DFT results

## hexagonal NiS
r2SCAN meta-GGA results
incompressibility: 112 GPa
expt.: bulk modulus 156 GPa (NiAs type, isothermal, powder XRD)

## triclinic thallium tantalum sulfide (Tl₄Ta₂S₁₁) (P-1)
BEEF-vdW results
volume per atom: 29 Å³/atom
expt.: volume 25.74 Å³/atom (diffraction)

## monoclinic KZn₄B₃O₉ (P2/c)
DFT-LDA results
ΔE_f: -2.2 eV/atom

## monazite-type CrPbO₄, at the r2SCAN geometry
an optimally tuned hybrid with spin-orbit coupling results
calculated energy band gap: 3.1 eV
expt.: band gap 2.3 eV (monazite, monoclinic P21/n, optical absorption)

## orthorhombic magnesium iron oxide (MgFe₂O₄) (Imma)
LAK results
net magnetic moment μ: 0.0 Bohr magnetons per atom
expt.: MgFe2O4 (spinel, Fd-3m): saturation moment per atom 0.157 μB (extrapolated to 0 K)

## tetragonal Ag₂KPS₄ (I-42m)
DFT (PBEsol) results
a-axis lattice constant: 6.500 angstrom
length of lattice vector c: 8.293 angstrom
expt.: a = 6.598, c = 8.155 Å (single crystal, 293 K, single-crystal X-ray diffraction)

## tetragonal nickel boride (Ni₂B) (I4/mcm)
PBE0 results
a-axis lattice constant: 4.893 angstrom
length of lattice vector c: 4.253 angstrom
expt.: a = 4.99, c = 4.244 Å (CuAl2 type)

## filled skutterudite Fe₄LaSb₁₂
PBE+U results
volume per atom: 25 Å³/atom

## calcium oxide (CaO), at the r2SCAN geometry
G0W0@r2SCAN results
calculated energy band gap: 6.7 eV
expt.: band gap 7.0 eV

## 1T-ZrS2 (P-3m1), on the r2SCAN+rVV10 structure
DD-r2SCANH with spin-orbit coupling results
calculated smallest direct band-gap energy E_g,dir: 2.52 eV

## tetragonal vanadium molybdenum oxide (VMoO₅) (P4/n)
revTPSS results
volume per atom: 14 Å³/atom
expt.: volume 13.30 Å³/atom (diffraction)

## half-Heusler MnNiSb (F-43m)
r2SCAN+rVV10, corrected for spin-orbit coupling results
calculated energy band gap: 0.0 eV
expt.: band gap 0 eV (C1_b half-Heusler, metallic, no gap)

## olivine-type Cd₂GeO₄, at the r2SCAN geometry
CAM-B3LYP results
calculated smallest direct band-gap energy E_g,dir: 5.84 eV

## rutile TiO2 (P42/mnm)
r2SCAN0 results
calculated smallest direct band-gap energy E_g,dir: 4.50 eV
expt.: smallest direct gap 3.2 eV (rutile)

## orthorhombic sodium tungsten oxide (Na₂W₂O₇) (Cmce)
r2SCANh results
calculated energy band gap: 5.3 eV

## IrS2 (Pnma)
r2SCAN0 results
ΔE_f: -0.6 eV/atom
expt.: formation enthalpy -33 kcal/mol, or -0.477 eV/atom (298 K)

## chalcostibite CuSbS2 (Pnma)
LAK results
a-axis lattice constant: 6.206 angstrom
unit-cell edge length b: 3.859 angstrom
length of lattice vector c: 15.438 angstrom
expt.: a = 6.016, b = 3.797, c = 14.499 Å (powder XRD, on the paper's own axes)

## calciotantite (Ta₄CaO₁₁)
PBE0 results
calculated smallest direct band-gap energy E_g,dir: 5.99 eV
expt.: band gap 4.5 eV (optical transmission)

## rhombohedral Na₂MgC₂O₆ (R-3)
vdW-DF-cx results
shear modulus (isotropic average): 37.6 GPa
aggregate Young's modulus: 95.4 GPa
Poisson's ratio (polycrystalline average): 0.268
C11: 172 GPa
C12: 44.9 GPa
C13: 29.2 GPa

## dwornikite (NiSO₄·H₂O)
vdW-DF2 results
a-axis lattice constant: 6.981 angstrom
unit-cell edge length b: 7.760 angstrom
length of lattice vector c: 7.584 angstrom
unit cell parameter beta: 116.87 degrees
expt.: a = 6.829, b = 7.605, c = 7.463 Å (monoclinic kieserite type (alpha), single crystal, 293 K, C2/c setting, single-crystal XRD, on the paper's own axes)

## Sc5Ga3 (P63/mcm)
vdW-DF-cx results
a-axis lattice constant: 8.025 angstrom
length of lattice vector c: 5.864 angstrom
expt.: a = 8.067, c = 6.036 Å (Si3Mn5 type)

## orthorhombic praseodymium lutetium selenide (PrLuSe₃) (Cmcm), at the r2SCAN+rVV10 geometry
DD-RSH-CAM results
remark: 4f levels left out
calculated energy band gap: 1.2 eV
expt.: optical gap 1.56 eV (at an unstated temperature, by diffuse reflectance)

## T′-Nd2CuO4 (I4/mmm)
HSE06 hybrid DFT results
remark: of the electrons alone, at long wavelengths
refractive index: 2.17
optical anisotropy Δn: 0.272

## YAl2 (Fd-3m)
r2SCAN meta-GGA results
ΔE_f: -0.6 eV/atom
expt.: formation enthalpy -0.554 eV per atom (give or take 0.026, at 298 K, by high-temperature Calvet calorimetry)